Sc2PdAu [P4/mmm] by r2SCAN+rVV10 -> volume 18.5 Å³/atom
L12 MgAg$_3$ [Pm$\bar{3}$m] by vdW-DF3-opt1 -> volume 17.2 Å³/atom [expt.: volume = 17.34 Å³/atom (diffraction)]
In$_4$Se$_3$S [R3m], -1% isotropic strain within the (0001) plane by rVV10 -> volume 29.4 Å³/atom
Mn$_4$ZrHf [F$\bar{4}$3m], ε_[110] = +0.5%, uniaxial by PBEsol -> volume 13.7 Å³/atom